Computed values

With hybrid DFT (HSE06), we obtain for the (010) surface of MgCd2O3 (space group Cc) (5.2 Å film) a theoretical lowest direct bandgap of 2.715 eV.

Measurements on Sb2Se3 (Pnma) find a smallest direct gap of 1.22 eV. With HSE06@PBE, we obtain for antimonselite (diantimony triselenide) a theoretical lowest direct bandgap of 1.282 eV.

When SnGeS3 (P21/c) is measured, the band gap is 2.23 eV. Calculations on monoclinic SnGeS3 (space group P2_1/c) with sX-LDA yield a theoretical lowest direct bandgap of 2.010 eV.

Calculations on the (010) surface of La2WN4 (space group Fddd) (10.6 Å film) with HISS yield a theoretical lowest direct bandgap of 2.594 eV.

With hybrid DFT (HSE06), we obtain for a (100)-oriented surface of tetragonal BaAlSiF (space group P4/nmm) (12.6 Å film) a theoretical lowest direct bandgap of 0.256 eV.

Calculations on a two-dimensional structure of monoclinic SrGe2I6 (space group C2/m) (2 layers) with hybrid DFT (HSE06) yield a theoretical lowest direct bandgap of 3.135 eV.

Experimentally, bulk Ga2O3 (α (corundum), R-3c) has a smallest direct gap of 5.3 eV. Calculations on a (11-20)-oriented surface of alpha-gallium sesquioxide (space group R-3c) (10.0 Å film) with hybrid DFT (HSE06) yield a theoretical lowest direct bandgap of 3.320 eV.

With HSEsol, we obtain for the (11-20) surface of Na3LuCl6 (space group R-3) (14.0 Å film) a theoretical lowest direct bandgap of 5.893 eV.